- ordered CdSe0.2Te0.8 (space group Cm, no. 8), neutral Cd-site vacancy (site 3 of 5), 30-atom host supercell: PBEsol computed widest gap near the Fermi level 0.741 eV, computed gap between filled and empty levels 0.000 eV [experimental value: undoped CdSe0.2Te0.8 (alloy, F-43m): band gap = 1.43 eV (photoluminescence)]